Computed values

compound	space group	system	measured	method	remark	ε$_s$
ordered BaZr$_{0.5}$Ti$_{0.5}$O$_3$	Fm$\bar{3}$m, no. 225	-1.6% biaxial strain in the (110) plane	-	DFT-PBEsol	doubtful	83.2
rutile germanium(IV) oxide	-	-	static permittivity = 14.5 (single crystal, in the basal plane, infrared reflectance)	DFT-PBE	doubtful	15.3